Task: estimate the mBJ result for tetragonal YNbO4 in I41/a (+2% biaxial strain in the (001) plane, other dimensions held) (remark: doubtful).
Answer: m<sub>h</sub>* (harmonic average over directions) 2.546 m0

Q: What does B3PW91 give for monoclinic C<sub>12</sub>H<sub>8</sub>O<sub>2</sub>S in C2/c, #15 (at 1.5 gigapascals)?
A: The calculated lowest direct band-gap energy E<sub>dir</sub> is 4.075 eV.

Task: estimate the DFT-r2SCAN result for monoclinic MgCd<sub>2</sub>Sc<sub>6</sub>Pb<sub>3</sub> in C2/m, #12.
Answer: calculated band gap 0.00 eV

Q: What does MACE-MPA-0 (machine-learned potential) give for orthorhombic NbWRuCu<sub>5</sub> in Pmm2, #25?
A: The compression modulus is 165 GPa.

Task: estimate the HISS result for CoPtNi6 in P-6m2.
Answer: DOS near E<sub>F</sub> (about ±0.2 eV) 0.241 states/eV per atom, spin polarisation near the Fermi level -17.45 % and maximum site-projected spin moment 2.018 μB

Task: estimate the HSE06+D3(BJ) result for triclinic C<sub>26</sub>H<sub>18</sub>Se<sub>2</sub> in P-1, #2 (at 2 gigapascals) (remark: doubtful: the cell isn't fully relaxed).
Answer: mean atomic volume 9.2 Å3/atom
Measurements on C26H18Se2 (P-1) at ambient pressure find a volume of 11.06 Å³/atom (292 K, diffraction).

Q: What does vdW-DF-C09 give for orthorhombic NbW<sub>3</sub>S<sub>4</sub>Se<sub>4</sub> in Imm2, #44?
A: The calculated band gap is 0.00 eV.

Q: What does SevenNet-0 (machine-learned potential) give for rhombohedral BiAlCl<sub>6</sub> in R-3, #148?
A: The frequency of the lowest Γ-point optical mode (negative values denote imaginary frequencies) is 51.42 cm-1.

Q: What does DFT-r2SCAN give for tetragonal calcium titanium trioxide in I4/mcm, #140 (uniaxial strain ε = -2.25% along [001]) (remark: doubtful)?
A: The average electron effective mass is 0.79 m0.

Task: estimate the SevenNet-0 (machine-learned potential) result for InGaAlSb3 in Cm (+3% uniaxial strain along [001], other dimensions held).
Answer: E<sub>strain</sub> 4.956 meV/atom and uniaxial stress (tension positive) 1.615 GPa

Task: estimate the DFT-r2SCAN result for orthorhombic MgPd<sub>4</sub>Zn<sub>2</sub>Ga in Cmmm, #65.
Answer: DOS near E<sub>F</sub> (about ±0.4 eV) 0.299 states/eV per atom

Task: estimate the DFT-r2SCAN result for ZnSiO3 in R32.
Answer: mean atomic volume 8.9 Å3/atom
Experiment gives ZnSiO3 (C2/c) a volume of 11.05 Å³/atom (diffraction).

Task: estimate the MACE-MPA-0 (machine-learned potential) result for orthorhombic ScPb<sub>2</sub>NbO<sub>6</sub> in Amm2, #38 (remark: without LO-TO splitting).
Answer: highest phonon wavenumber at q = 0 (without LO–TO splitting) 696 cm-1

Q: What does PBEsol+SOC give for trigonal AgNiRhCl<sub>6</sub> in P-31m, #162?
A: The maximum site-projected spin moment is 1.400 μB and the max. abs. orbital moment on a single atom is 0.132 μB.

Q: What does DFT-r2SCAN give for GaAl2B2Sb5 in R3m?
A: The ΔE<sub>f</sub> is 0.15 eV per atom.

Q: What does MACE-MPA-0 (machine-learned potential) give for Y5Nb2O12 in C2/m (-1% biaxial strain in the (001) plane)?
A: The mean atomic volume is 13.6 Å3/atom.